Calculated properties

tetragonal PbZrO3 (PZO) in P4mm, -0.75% biaxial strain in the (001) plane; DFT (PBE); volume: 15 Å³/atom; vs experimental value: unstrained PbZrO3 (Pbam): volume = 14.27 Å³/atom (100 K, diffraction)